At the rev-vdW-DF2 level, CoRuBr6 (C2/m) shows an electronic DOS in a window of about ±0.2 eV centered on the Fermi energy of 0.763 states/eV per atom, a spin polarisation of the electronic states near the Fermi level of -76.55 % and a max. atomic spin moment ms of 1.179 Bohr magnetons. At the LDA level, Re6Fe7 (No. 166) shows a calculated Eg of 0.00 eV. At the LDA level, Y2CuO4 (I4/mmm) shows an electronic DOS in a window of about ±0.2 eV centered on the Fermi energy of 0.097 states/eV per atom. According to HSE06, Zn2BaAs2 (No. 164) has a calculated lowest direct bandgap of 1.168 eV. At the r2SCAN+D3(BJ) level, Pt2Hf2VS10 (No. 164) shows a max. atomic spin moment ms of 1.324 Bohr magnetons. At the PET-OMAD-S (machine-learned potential) level, SnHg3Te3S (No. 8) shows a lowest optical-branch frequency at the BZ center (negative for an imaginary mode) of -57.04 cm-1. According to r2SCAN, Mn2SbBi (No. 166) has an atomic volume of 23.5 Å³ per atom. At the HISS level, AgSr5 (No. 123) (-1% equibiaxial strain in (100)) shows an electronic DOS in a window of about ±0.2 eV centered on the Fermi energy of 0.926 states/eV per atom, a strain-induced change in total energy of 0.883 meV per atom and an average in-plane stress (σxx + σyy)/2 (tensile > 0) of -0.333 GPa. According to MS-PBEl, FeO (No. 194) (parallel magnetic moments) has an electronic DOS in a window of about ±0.4 eV centered on the Fermi energy of 0.608 states/eV per atom, a spin polarisation of the electronic states near the Fermi level of -96.86 % and a max. atomic spin moment ms of 3.674 Bohr magnetons. As measured, FeO (Fm-3m) has an ordered moment of 4.03 μB (for Fe, for the composition Fe₀.₉₉O, at 8 K, by neutron diffraction, on a powder). According to r2SCAN, ordered TiAuAl1.5Ga0.5 (No. 69) has an a of 7.682 Å, a b lattice parameter of 8.014 Å, a length of lattice vector c of 8.179 Å, a crystallographic density Dx of 8.447 g cm⁻³ and an average distance from each atom to its closest neighbor of 2.775 Å. At the LDA level, MoMn2N (No. 187) (remark: doubtful: it includes the strain energy of another functional's geometry) shows a formation energy of -0.36 eV per atom. According to HSE06, ordered CdSn0.5Ge0.5As2 (No. 121) has a calculated Eg of 0.00 eV. At the GLLB-SC level, MgPbS2 (No. 156) (pressure: 2 GPa) shows an average electron effective mass of 0.58 m0. At the TPSS level, Mg2Zn2SiGeO8 (Cm) (at 16 GPa) shows a hole eff. mass (directional harmonic avg.) of 1.674 m0. According to r2SCAN, ZrNiCoSi2 (No. 22) has a crystallographic density Dx of 6.566 g cm⁻³, an average distance from each atom to its closest neighbor of 2.358 Å, an a of 5.243 Å, a b lattice parameter of 9.700 Å, a length of lattice vector c of 15.82 Å and a mean Ni-site bond distance (CN = 8) of 2.442 Å. At the PBEsol level, NiPdPtCr (No. 10) (-0.8% equibiaxial strain in (010)) shows an a of 4.485 Å, a b lattice parameter of 2.709 Å, a length of lattice vector c of 4.609 Å, a crystallographic density Dx of 12.98 g cm⁻³, an average distance from each atom to its closest neighbor of 2.618 Å and a min. Pt–1NN distance of 2.618 Å. According to LDA, Mn3Ge (No. 194) (pressure: 16 GPa) has an electronic DOS in a window of about ±0.2 eV centered on the Fermi energy of 1.507 states/eV per atom, a spin polarisation of the electronic states near the Fermi level of 45.99 % and a max. atomic spin moment ms of 1.012 Bohr magnetons. In the lab, Mn3Ge (D0_19, P63/mmc) at ambient pressure shows an ordered moment of 2.4 μB (for Mn, 77 K, composition Mn3.4Ge). At the mTASK level, PbSi3C2Ge2 (No. 115) shows a calculated Eg of 0.00 eV. At the PBEsol level, ordered Hf0.2Zr0.8N (No. 139) (+0.75% equibiaxial strain in (110)) shows an atomic volume of 11.9 Å³ per atom. According to PBEsol, Pt7Co2 (No. 69) has an a of 3.827 Å, a b lattice parameter of 11.54 Å, a length of lattice vector c of 11.56 Å, a crystallographic density Dx of 19.30 g cm⁻³ and an average distance from each atom to its closest neighbor of 2.626 Å. According to r2SCAN, Fe3Ni7 (C2/m) has a formation energy of -0.11 eV per atom. According to B1WC, Ti2BaO5 (No. 62) (+1.6% [010] uniaxial strain) has a calculated Eg of 4.24 eV. When unstrained Ti2BaO5 (C2) is measured, the band gap is 3.4 eV (single crystal, optical absorption edge). At the mBJ level, ordered Ga0.875Al0.125N (No. 8) (pressure: 2 GPa) shows a hole eff. mass (directional harmonic avg.) of 0.602 m0. According to MACE-MPA-0 (machine-learned potential), InScNa2Cl6 (No. 146) (+1.5% [1-100] uniaxial strain) has an atomic volume of 28.6 Å³ per atom. According to r2SCAN+D3(BJ), C15H10Te2 (No. 2) has a crystallographic density Dx of 2.341 g cm⁻³, an average distance from each atom to its closest neighbor of 1.237 Å, an a of 4.305 Å, a b lattice parameter of 9.778 Å, a length of lattice vector c of 15.14 Å and a first-shell ⟨d⟩ at the Te site of 1.854 Å. At the r2SCAN level, GaAgS2 (No. 156) (-1.5% [11-20] uniaxial strain) shows an atomic volume of 18.9 Å³ per atom. As measured, unstrained GaAgS2 (I-42d) has a volume of 21.30 Å³/atom (diffraction). At the r2SCAN+rVV10 level, ordered In0.25Al0.75P (No. 156) shows an atomic volume of 21.6 Å³ per atom. According to PBEsol+DMFT, Ga2Ru3B2 (No. 65) has a max. long-lived d moment (PM state) of 0.128 Bohr magnetons, a largest instantaneous d-electron local moment of 1.504 Bohr magnetons and a m*/m_band of 1.159. According to PBEsol, CuPd (No. 166) has an electronic DOS in a window of about ±0.2 eV centered on the Fermi energy of 0.477 states/eV per atom, an average vF of 6.303 10⁵ m/s and a ΔE relative to the CsCl-type structure of 25.18 meV per atom. At the WC level, PdTl2F3Cl (No. 38) (remark: without LO-TO splitting) shows a highest optical phonon frequency at Γ of 504 cm-1. At the r2SCAN level, Sn2Cu4La (No. 140) shows a calculated Eg of 0.00 eV. According to rVV10, C16H24F4CuN2 (C2) has a bulk elastic modulus of 16 GPa.